Computed values

When CdI2-type MgCl2 is calculated with vdW-DF-C09, the cell volume per atom is 21.9 Å3/atom. When it is measured, the volume is 22.68 Å³/atom (diffraction).
We ran PET-OMat-S+D3(BJ) (machine-learned potential) on In2ScAlN4 in Cm, monoclinic and found that its cell volume per atom is 13.9 Å3/atom.
When Cd2SSe in Pmn2_1, orthorhombic is calculated with DFT-LDA, the cell volume per atom is 25.5 Å3/atom.
We ran DFT (PBEsol) on Ta2NbSi6 in C222, orthorhombic and found that its cell volume per atom is 14.3 Å3/atom.
We ran DFT (r2SCAN) on Co2HfSi2 in I4/mmm, tetragonal and found that its cell volume per atom is 13.1 Å3/atom.
We ran PET-OMat-S (machine-learned potential) on chalcopyrite CdGeP2 in I-42d and found that its cell volume per atom is 23.1 Å3/atom. As measured, it has a volume of 22.15 Å³/atom (diffraction).
When Ga3AsN2 in Cmc2_1, orthorhombic is calculated with DFT (r2SCAN), the cell volume per atom is 14.4 Å3/atom.
We ran PET-OMat-S+D3(BJ) (machine-learned potential) on weberite-type Na2NiGaF7 (remark: not the ground state) and found that its cell volume per atom is 12.6 Å3/atom.
When TiSnGe4O12 in C2, monoclinic is calculated with vdW-DF-C09, the cell volume per atom is 13.2 Å3/atom.
We ran DFT (PBE) on Na4AgCl5 in Immm, orthorhombic and found that its cell volume per atom is 22.7 Å3/atom.
We ran DFT (PBE) on Zr2NbMn8Al in P3m1, trigonal and found that its cell volume per atom is 13.4 Å3/atom.
When orthorhombic PtSi in Pnma, orthorhombic is calculated with PET-OMat-S (machine-learned potential), the cell volume per atom is 15.3 Å3/atom. Experiment gives it a volume of 14.79 Å³/atom (diffraction).